Compound	Space group	System	measured	Method	Remark	Result
RuAsS	P2$_{1}$/c, no. 14	at the lattice parameters of FeAsS	-	PBEsol	-	average distance from each atom to its closest neighbor 2.220 angstrom; Ru-site bond length averaged over the 7 nearest neighbours 2.341 angstrom
InAlPAs	Pm, no. 6	[010] axis strained uniaxially by +3%	-	r2SCAN	-	directional harmonic mean hole mass ⟨1/m$_{h}$*⟩⁻¹ 0.252 m_0; E$_{strain}$ 6.672 meV/atom; σ$_{uniaxial}$ (tensile > 0) 2.920 GPa
Ba$_{2}$SrZr$_{3}$O$_{9}$	P4/mmm, no. 123	-	-	SevenNet-l3i5 (machine-learned potential)	-	E$_{form}$ -3.22 eV atom⁻¹
GaAlN$_{2}$	P3m1, no. 156	P3m1 configuration, 12% heteroatomic pairs	-	HSE06@PBE	-	calculated energy gap 3.54 eV
Hg$_{3}$Zn$_{3}$SeTe$_{5}$	P3m1, no. 156	-	-	MACE-MPA-0+D3(BJ) (machine-learned potential)	without LO-TO splitting	highest-frequency Γ mode without LO–TO splitting 180 cm-1
RbAu$_{2}$Br$_{3}$	Cmcm, no. 63	-	-	LDA	doubtful	directional harmonic mean hole mass ⟨1/m$_{h}$*⟩⁻¹ 0.916 m_0
AgInV2O6	P4/mmm	-	-	PBE	doubtful	maximum site-projected spin moment 0.303 Bohr magnetons
Cd2MgF6	P-3m1	-	-	GW (G0W0 from PBEsol)	-	calculated energy gap 6.27 eV
wurtzite AlN	P63mc	-	band gap 6.28 eV	PBEsol	-	calculated energy gap 4.10 eV
Zr$_{5}$C$_{2}$N$_{3}$	R-3m, no. 166	-	-	MACE-MPA-0 (machine-learned potential)	-	V/N 12.5 A^3/atom
Ga$_{2}$BP$_{3}$	Imm2, no. 44	at 20 gigapascals	-	GLLB-SC	-	directional harmonic mean hole mass ⟨1/m$_{h}$*⟩⁻¹ 0.270 m_0
In	I41/amd	-	In (face-centred tetragonal, I4/mmm): density 7.3 g/cm³ (293.2 K)	r2SCAN	doubtful	mass density 6.941 g cm⁻³
Be$_{4}$TeO$_{7}$	F-43m, no. 216	-	-	revPBE+D3(BJ)	-	calculated energy gap 1.21 eV
TaHf$_{2}$Si$_{3}$C$_{6}$	P3m1, no. 156	-	-	r2SCAN	doubtful: the average over energy may be far from the value at the Fermi level itself, and can even change the other way	DOS near E$_{F}$ (about ±0.4 eV) 0.165 states/eV per atom
molybdenum mononitride (MoN)	P6$_{3}$/mmc, no. 194	-0.8% isotropic strain within the (0001) plane	-	PBE	-	strain component in the direction normal to (0001) 0.443 %
W$_{2}$Mn$_{3}$Si	P6$_{3}$/mmc, no. 194	ferromagnetically ordered	-	r2SCAN	-	total magnetic moment per atom 0.83 μB/atom
zinc-blende copper monochloride	F-43m, no. 216	[001] axis strained uniaxially by +1%	unstrained CuCl (F-43m): highest zone-centre phonon 166 cm⁻¹ (4.2 K, inelastic neutron scattering)	RPBE	without LO-TO splitting	highest-frequency Γ mode without LO–TO splitting 105 cm-1
HgZnTe2	R3m	+3% biaxial strain in the (0001) plane, other dimensions held	-	Stillinger-Weber (force field)	without LO-TO splitting	highest-frequency Γ mode without LO–TO splitting 250 cm-1
In$_{4}$Al$_{2}$As$_{5}$Sb	P1, no. 1	-	-	r2SCAN	-	V/N 27.5 A^3/atom
Ni$_{2}$In$_{3}$	P-3m1, no. 164	-	volume 17.65 Å³/atom (diffraction)	PBEsol	-	V/N 17.2 A^3/atom
α-quartz GeO2	P3221	-	-	GLLB-SC	doubtful	directional harmonic mean hole mass ⟨1/m$_{h}$*⟩⁻¹ 5.075 m_0
HgZnS2	Cm	+1.5% uniaxial strain along [010]	-	LDA	-	electron band mass 0.08 m_0
InGa2BAs4	P3m1	-	-	PET-OMat-S (machine-learned potential)	-	E$_{form}$ -0.01 eV atom⁻¹
Li2MnF5	C2/c	-	-	PBEsol	not the ground state	shortest F–neighbor distance in the first coordination shell 1.844 angstrom; longest F bond length in the first coordination shell 2.291 angstrom
Pr2CuO4	I4/mmm	-	-	r2SCAN	doubtful	E$_{form}$ -2.85 eV atom⁻¹
Zr$_{3}$CN	R3c, no. 161	+3.6% isotropic strain within the (0001) plane	-	LAK	-	calculated energy gap 0.00 eV
Mg$_{5}$Mn$_{12}$Ga$_{12}$	I-43m, no. 217	-	-	PBE	-	V/N 15.4 A^3/atom
ScB5N6	P-62m	-	-	rev-vdW-DF2	-	V/N 9.4 A^3/atom
LaSn$_{2}$NbO$_{6}$	P4/mmm, no. 123	-	-	PBE	-	E$_{form}$ -1.80 eV atom⁻¹
InGaSe3	C2/m	-	-	PBEsol	-	V/N 24.4 A^3/atom
antiperovskite MgCNi$_{3}$	-	-	-	SevenNet-l3i5 (machine-learned potential)	-	E$_{form}$ -0.19 eV atom⁻¹
Ba2H3NO6	P-62m	-	-	PBE+D3(BJ)	-	calculated energy gap 2.82 eV